Computed values

bond-order (force field) gives orthorhombic ordered Cd₀.₅Zn₀.₅Te (Pmn2₁) an atomic volume of 30.6 A^3/atom.
r2SCAN predicts that the neutral germanium self-interstitial in lonsdaleite Ge (48-atom host supercell) (remark: doubtful) has a total magnetization of the cell of 0.500 μB and a maximum spin magnetic moment on a single atom of 0.097 μB.
PBE gives Bi substituting for Te (site 3 of 4) in WMoTe4 (P-3m1) (1 in 24) (remark: doubtful: it includes the strain energy of another functional's geometry) an energy of substitution of 1.48 eV.
PBEsol predicts that an epsilon-Cu₃Sn(100) slab (Pmmn) (8.5 Å thick) has a density of electronic states g(E) within roughly 0.2 eV on either side of the Fermi level of 0.269 states/eV per atom.
PBE+D3(BJ) gives an atomically thin sheet of rhombohedral InSbTe₃ (R3m) (2-layer) (remark: doubtful) a valence band maximum below the vacuum level of 4.51 eV.
PET-OMat-S (machine-learned potential) predicts that the (001) surface of FeB-type TiSi (Pnma) (4.9 Å film) has a surface energy σ of 2.27 J m⁻².
r2SCAN predicts that orthorhombic CaAg (Cmcm) has a density of electronic states g(E) within roughly 0.2 eV on either side of the Fermi level of 0.563 states/eV per atom and an average Fermi velocity of 5.856 10⁵ m/s.
PBE gives triclinic ordered In₀.₄Al₀.₆Sb (P1) a cell length a of 4.511 Å, a b of 4.512 Å and a c of 18.62 Å.
PBE gives an atomically thin sheet of PtS₂ an E_vac − E_CBM of 4.51 eV.
PBEsol predicts that the (100) surface of Li2Au5 (C2/m) (9.4 Å film) has a work function of 4.12 eV.
Experimentally, AlCo (Pm-3m) has a Debye temperature of 630 K (calorimetric, adiabatic low-temperature calorimetry). r2SCAN+rVV10 gives B2 AlCo (Pm-3m) a Θ_D (elastic) of 682.5 K.
GLLB-SC gives HfSn2GeSi2N8 (Pm) a theoretical band gap E_g of 3.01 eV.
r2SCAN predicts that the (11-20) surface of Mg2STe (P3m1) (6.4 Å film) (remark: doubtful: it includes the strain energy of another functional's geometry) has a surface energy σ of 0.41 J m⁻².
MACE-MPA-0 (machine-learned potential) predicts that phosphorus replacing nitrogen (site 1 of 3) in triclinic Ti₆CN₅ (P1̄) (1/10 substitution) has an energy of substitution of 2.96 eV.
RPBE gives a hexagonal LiIr(112̄0) slab (P6̄m2) (7.9 Å thick) (remark: doubtful: it includes the strain energy of another functional's geometry) a surface energy σ of 1.67 J m⁻².
LDA gives a sheet of Ge2C3 (R3m) (1 layer) (remark: doubtful) a work function of 4.93 eV.
WC gives a neutral tellurium antisite on the tin site (3-fold site) in trigonal Sn₂GeSTe₂ (P3m1) (24-atom host supercell) a theoretical occupied-unoccupied gap of 0.000 eV.
WC gives a monoclinic ordered Hf₀.₅Zr₀.₅O₂(001) slab (P2₁) (15.6 Å thick) (remark: doubtful: it includes the strain energy of another functional's geometry) a surface energy σ of 2.36 J m⁻².
PBE+D3 gives triclinic Mg₂CdSnZn₄O₈ (P1) a formation energy of -1.67 eV/atom.
Experiment gives ZnS (phase not stated) an electron affinity of 3.9 eV (300 K). HSE06 gives a 9R-ZnS(112̄0) slab (R3m) (5.6 Å thick) an E_vac − E_CBM of 2.93 eV.
LDA predicts that an atomically thin sheet of HfZrV₂S₃Se₅ (remark: doubtful: it includes the strain energy of another functional's geometry) has a mixing energy relative to isostructural Hf₂V₂S₃Se₅ and Zr₂V₂S₃Se₅ sheets of 0.092 meV per atom.
PBE gives a neutral gold monovacancy (next to 9 Au and 3 Sb) in rhombohedral Au₅Sb (R32) (24-atom host supercell) (remark: doubtful) a density of electronic states g(E) within roughly 0.4 eV on either side of the Fermi level of 0.287 states/eV per atom.
PBE gives an orthorhombic ordered AlP₀.₅As₀.₅(110) slab (Pmn2₁) (13.6 Å thick) an E_vac − E_CBM of 3.67 eV.
PBE predicts that trigonal Mn₉Ag₂IrN₃ (P3̄m1) (remark: doubtful) has a density of electronic states g(E) within roughly 0.4 eV on either side of the Fermi level of 0.691 states/eV per atom.
PBEsol gives a neutral tellurium monovacancy (site 4 of 5) in trigonal Zn₆SeTe₅ (P3m1) (36-atom host supercell) a mean outward displacement of first-shell atoms from the defect site of -0.435 Å and a largest displacement magnitude among host-lattice atoms of 0.834 Å.
As measured, CdS (P63mc) has a band gap of 2.42 eV (wurtzite, at Γ). PBEsol+D3 gives wurtzite CdS a theoretical band gap E_g of 1.36 eV.
MACE-MPA-0+D3(BJ) (machine-learned potential) predicts that monoclinic Cu₃In₂AlO₆ (C2/m) (remark: without LO-TO splitting) has an ω_max(Γ) of 701 cm⁻¹.
As measured, InGaO3 (C2/m) has a band gap of 3.3 eV (β-Ga2O3 type, approximate). PBE gives monoclinic InGaO₃ a theoretical band gap E_g of 1.74 eV.
rSCAN predicts that Zr4TaNbW2C8 (P-1) has a density of electronic states g(E) within roughly 0.4 eV on either side of the Fermi level of 0.305 states/eV per atom.
In experiments on ZnGeN2 (Pna21), the band gap is 3.42 eV (powder). PBEsol+D3 predicts that orthorhombic ZnGeN₂ (Pna2₁) has a theoretical band gap E_g of 1.97 eV.
PBE predicts that a neutral lead monovacancy in cubic Ta₆InPb (Pm3̄) (32-atom cell, chemical potentials of the pure elements) has an energy of formation of 2.56 eV.
PBE+D3(BJ) gives rhombohedral ordered In₀.₅Ga₀.₅Se (R3m) a lowest Γ-point phonon frequency excluding acoustic modes (imaginary reported as negative) of 45.62 cm⁻¹.